Simulation summary

At the PBEsol level, Al3 Ga1 O6 (#8) (uniaxial strain ∥ [001]: -0.8%) shows a lattice constant a of 12.00 Å, a lattice constant b of 2.960 Å, a lattice constant c of 5.636 Å, a density of 4.208 g/cm³, a mean distance to the nearest neighbour of 1.798 Å and a shortest distance from Al to its first shell of neighbours of 1.758 Å. At the PBEsol level, Al1 As3 La2 (#187) (under 0.5 GPa pressure) shows a lattice constant a of 4.069 Å, a lattice constant c of 10.55 Å, a density of 5.813 g/cm³, a mean distance to the nearest neighbour of 2.896 Å, a shortest distance from La to its first shell of neighbours of 3.003 Å and a longest distance from La to its first shell of neighbours of 3.354 Å. At the r2SCAN+D3(BJ) level, B7 Ga1 N8 (#44) shows a lattice constant a of 2.578 Å, a lattice constant b of 26.57 Å, a lattice constant c of 4.546 Å, a density of 2.745 g/cm³, a mean distance to the nearest neighbour of 1.477 Å and a shortest distance from Ga to its first shell of neighbours of 1.644 Å. At the PBE level, Ni2Cu3 (C2/m) (-1% biaxial strain in the (001) plane) shows a lattice constant a of 7.886 Å, a lattice constant b of 3.559 Å, a lattice constant c of 5.620 Å, a density of 8.976 g/cm³, a mean distance to the nearest neighbour of 2.499 Å and a shortest distance from Cu to its first shell of neighbours of 2.504 Å. According to PBEsol, L12 Pt₃Ga (#221) (uniaxial strain ∥ [111]: +0.75%) has a lattice constant a of 3.893 Å, a density of 18.43 g/cm³, a mean distance to the nearest neighbour of 2.744 Å, a shortest distance from Ga to its first shell of neighbours of 2.744 Å, a longest distance from Ga to its first shell of neighbours of 2.762 Å and a mean transverse strain of -0.220 %. As measured, unstrained Pt3Ga (γ', AuCu3 type, Pm-3m) has a = 3.892 Å. According to rev-vdW-DF2, Mo1 Se1 Te1 (#164) (biaxial ε_∥ = -1.2%, (0001) plane) has a lattice constant a of 3.377 Å, a lattice constant c of 13.64 Å, a density of 7.457 g/cm³, a mean distance to the nearest neighbour of 2.603 Å, a shortest distance from Se to its first shell of neighbours of 2.546 Å and a longest distance from Se to its first shell of neighbours of 2.546 Å. According to LDA, GeSb2Te4 (I-4m2) (at 4 GPa) has a lattice constant a of 5.862 Å, a lattice constant c of 11.48 Å, a density of 6.957 g/cm³ and a mean distance to the nearest neighbour of 2.877 Å. As measured, GeSb2Te4 (stable, layered, R-3m) at ambient pressure has a density of 6.467 g/cm³ (calculated from lattice parameters). At the PBE+D3(BJ) level, Ga4TeSe3 (P3m1) (-0.5% uniaxial strain along [0001]) shows a lattice constant a of 3.859 Å, a lattice constant c of 15.88 Å, a density of 5.215 g/cm³, a mean distance to the nearest neighbour of 2.486 Å, a shortest distance from Ga to its first shell of neighbours of 2.435 Å and a longest distance from Ga to its first shell of neighbours of 2.620 Å. At the PBEsol level, In2 O8 Ta1 V1 (#38) (uniaxial strain ∥ [010]: -1.2%) shows a lattice constant a of 6.688 Å, a lattice constant b of 5.831 Å, a lattice constant c of 8.724 Å, a density of 5.755 g/cm³, a mean distance to the nearest neighbour of 1.831 Å and a shortest distance from Ta to its first shell of neighbours of 1.810 Å. According to PBE, cubic BaTiO₃ (#221) has a lattice constant a of 4.027 Å, a density of 5.930 g/cm³ and a mean distance to the nearest neighbour of 2.180 Å. Measurements on it find a = 3.98 Å (E2_1 (perovskite type)) and a density of 6.017 g/cm³ (cubic, above 393 K). At the r2SCAN level, Bi1 Ge2 Sb3 Te8 (#6) shows a lattice constant a of 7.394 Å, a lattice constant b of 4.303 Å, a lattice constant c of 14.09 Å, a density of 6.571 g/cm³, a mean distance to the nearest neighbour of 2.888 Å and a β of the conventional cell of 101.2 °. According to PBE+D3(BJ), In1 Sb1 Te3 (#2) has a lattice constant a of 4.260 Å, a lattice constant b of 7.374 Å, a lattice constant c of 10.09 Å, a density of 6.694 g/cm³ and a mean distance to the nearest neighbour of 2.981 Å. At the PBE level, Al5 As3 P1 Sb1 (#44) (biaxial ε_∥ = +1.2%, (001) plane) shows a lattice constant a of 4.142 Å, a lattice constant b of 4.143 Å, a lattice constant c of 28.55 Å, a density of 3.474 g/cm³, a mean distance to the nearest neighbour of 2.497 Å and a shortest distance from P to its first shell of neighbours of 2.441 Å. At the PBE level, InGaAlN3 (P3m1) (-0.75% biaxial strain in the (0001) plane) shows a lattice constant a of 3.267 Å, a lattice constant c of 8.188 Å, a density of 5.562 g/cm³, a mean distance to the nearest neighbour of 1.964 Å, a shortest distance from Ga to its first shell of neighbours of 1.974 Å and a longest distance from Ga to its first shell of neighbours of 1.997 Å. At the PBE level, E-phase TiNiSi (biaxial ε_∥ = -1%, (001) plane) shows a lattice constant a of 6.097 Å, a lattice constant b of 3.627 Å, a lattice constant c of 7.079 Å, a density of 5.713 g/cm³, a mean distance to the nearest neighbour of 2.390 Å and a shortest distance from Ni to its first shell of neighbours of 2.302 Å. Experimentally, TiNiSi (Pnma) has a = 6.148, b = 3.67, c = 7.017 Å (diffraction, on the paper's own axes). According to PBE, In3AlSb3As (Pm) (+1.2% uniaxial strain along [010]) has a lattice constant a of 7.437 Å, a lattice constant b of 4.562 Å, a lattice constant c of 7.806 Å, a density of 5.089 g/cm³, a mean distance to the nearest neighbour of 2.725 Å and a shortest distance from As to its first shell of neighbours of 2.632 Å.